Formula	Symmetry	System	lab value	Functional	Remark	Result
tetragonal ruthenium aluminum germanide Ru$_{2}$AlGe	P4/mmm	-	-	PBEsol	-	calculated bandgap 0.00 eV
trigonal CrTiSi$_{3}$C$_{5}$	P3m1	-	-	PET-OMat-S (machine-learned potential)	-	G$_{VRH}$ 87.01 GPa; isotropic Young's modulus in the Voigt–Reuss–Hill (VRH) scheme 224.9 GPa; single-crystal elastic constant C11 341.2 GPa; single-crystal elastic constant C12 103.1 GPa; single-crystal elastic constant C13 106.6 GPa; single-crystal elastic constant C33 311.0 GPa
RbAlSiO4	I-4	-	-	PBEsol	-	volume 16.3 Å³ per atom
monoclinic AgPbBi intermetallic	C2/m	-	-	r2SCAN	doubtful: the cells may differ in a second way, such as a distortion that only some of them made, so their differences needn't come from the stated change	avg. NN distance at the Pb site (8 neighbors) 3.263 Å
cubic PtPdAl$_{2}$ intermetallic	Fm$\bar{3}$m	-	-	PBEsol	-	intrinsic resistivity at 300 K 11.0 micro-ohm cm
tetragonal Hf$_{3}$ZrCN$_{2}$	I4mm	-	-	SG4	-	heat of formation -1.39 eV/atom
tetragonal YGe$_{2}$TaO$_{8}$	I$\bar{4}$m2	-	-	PET-OMat-S (machine-learned potential)	-	volume 12.2 Å³ per atom
monoclinic calcium nickel nitride Ca$_{2}$NiN$_{2}$	C2/m	-	Ca2NiN2 (I4/mmm): volume 15.56 Å³/atom (297 K, diffraction)	r2SCAN	-	volume 15.0 Å³ per atom
Zn5S2SeTe2	I-4m2	-	-	Stillinger-Weber (force field)	-	volume 24.0 Å³ per atom
tetragonal CsAgPo	P4/nmm	biaxially strained by +3% in the (001) plane, cell otherwise fixed	-	r2SCAN	without LO-TO splitting	top zone-centre optical mode 78 cm⁻¹
black phosphorus	Cmce	-	-	HSE06+D3(BJ)	-	frequency of the lowest Γ-point optical mode (negative values denote imaginary frequencies) 70.96 cm⁻¹
hexagonal cesium sodium lanthanum oxide CsNaLa$_{2}$O$_{4}$	P$\bar{6}$m2	-	-	r2SCAN	-	CBM effective mass 0.66 m_0
RhIn2	Fm-3m	on the lattice of AuIn2	-	HISS	-	mean density of states in a window of roughly ±0.2 eV centred on E$_{F}$ 0.448 states/eV per atom; average electron speed at the Fermi level 10.39 10⁵ m/s
Si2CN4	Aea2	+1.2% uniaxial strain along [100]	-	HSE06	-	longest center-to-vertex distance in the N coordination polyhedron 1.733 Å; mean lateral strain ε$_{lat}$ -0.220 %
orthorhombic copper mercury telluride Cu$_{2}$HgTe$_{2}$	Pmmn	-	-	PBEsol	doubtful	mean density of states in a window of roughly ±0.2 eV centred on E$_{F}$ 0.370 states/eV per atom
orthorhombic Ga$_{2}$NSb	Pmc2$_{1}$	+1.2% uniaxial strain parallel to [100]	-	HSE06	-	mean density of states in a window of roughly ±0.2 eV centred on E$_{F}$ 0.118 states/eV per atom; strain energy per atom 0.686 meV atom⁻¹; uniaxial stress (tension positive) 1.084 GPa
orthorhombic TaMnIrRh intermetallic	Pmmm	-	-	PET-OMat-S (machine-learned potential)	-	volume 14.7 Å³ per atom
rhombohedral aluminium carbide	R$\bar{3}$m	(10$\bar{1}$0) in-plane biaxial strain of +1%	-	PBEsol	-	strain energy per atom 2.479 meV atom⁻¹; average in-plane normal stress (+ tensile, − compressive) 3.449 GPa
orthorhombic ZrIr$_{2}$ intermetallic	Cmmm	-	-	r2SCAN	-	mean density of states in a window of roughly ±0.2 eV centred on E$_{F}$ 0.562 states/eV per atom
rhombohedral ordered Mg$_{0.5}$Cd$_{0.5}$O	R3m	at 2 gigapascals	-	PBEsol	-	volume 13.7 Å³ per atom
rock-salt strontia	-	-2.4% strain along [111], no Poisson relaxation	-	r2SCAN	-	strain energy per atom 5.213 meV atom⁻¹; uniaxial stress (tension positive) -4.065 GPa
hexagonal Cu$_{3}$Sn intermetallic	P6$_{3}$/mmc	biaxially strained by +3% in the (11$\bar{2}$0) plane, cell otherwise fixed	-	r2SCAN	-	avg. NN distance r$_{NN}$ 2.634 Å; shortest Cu–neighbor distance in the first coordination shell 2.585 Å; longest center-to-vertex distance in the Cu coordination polyhedron 3.071 Å
tetragonal potassium sodium gallium silicide KNaGa$_{2}$Si$_{2}$	P4mm	in the KNaAl$_{2}$Si$_{2}$ lattice	-	HSE06	doubtful	mean density of states in a window of roughly ±0.2 eV centred on E$_{F}$ 0.077 states/eV per atom
NbRu2Mo5	I4/mmm	-	-	WC	-	mean density of states in a window of roughly ±0.2 eV centred on E$_{F}$ 1.233 states/eV per atom
cubic Sc$_{4}$PSe$_{3}$	Pm$\bar{3}$m	-	-	HSE03	without LO-TO splitting	top zone-centre optical mode 293 cm⁻¹
tetragonal gold bismuth oxide AuBiO$_{4}$	I$\bar{4}$	-	-	mBEEF	-	CBM effective mass 0.58 m_0
orthorhombic ZrPtPdAu intermetallic	Pmmm	-	-	HSE06	doubtful: it relaxed to a cell whose proportions differ from the given one's by over 8%	frequency of the lowest Γ-point optical mode (negative values denote imaginary frequencies) 73.43 cm⁻¹
Pb4MgTeSe4	I4/m	-	-	GFN1-xTB (tight binding)	-	volume 25.3 Å³ per atom
tetragonal ScSeF	P4/nmm	-	-	r2SCAN	-	frequency of the lowest Γ-point optical mode (negative values denote imaginary frequencies) 121.8 cm⁻¹; average lattice thermal conductivity at 300 K 3.636 W m⁻¹ K⁻¹; κ$_{L}$ perpendicular to c at 300 K 4.513 W m⁻¹ K⁻¹; lattice thermal conductivity κ$_{L}$ along c at 300 K 1.881 W m⁻¹ K⁻¹; isotopically pure lattice thermal conductivity κ$_{pure}$ at 300 K, averaged over x, y and z 3.664 W m⁻¹ K⁻¹
MgCaScIn	F-43m	-	-	rev-vdW-DF2	-	mean density of states in a window of roughly ±0.2 eV centred on E$_{F}$ 0.648 states/eV per atom; average electron speed at the Fermi level 3.135 10⁵ m/s
monoclinic ordered Sr$_{0.5}$Ca$_{0.5}$N$_{2}$	C2	+2% strain along [010], no Poisson relaxation	-	MACE-MPA-0 (machine-learned potential)	without LO-TO splitting	top zone-centre optical mode 1466 cm⁻¹
rhombohedral Zn$_{2}$SnGeO$_{6}$	R3	-	-	r2SCAN	-	hole conductivity effective mass (directional harmonic mean) 2.219 m_0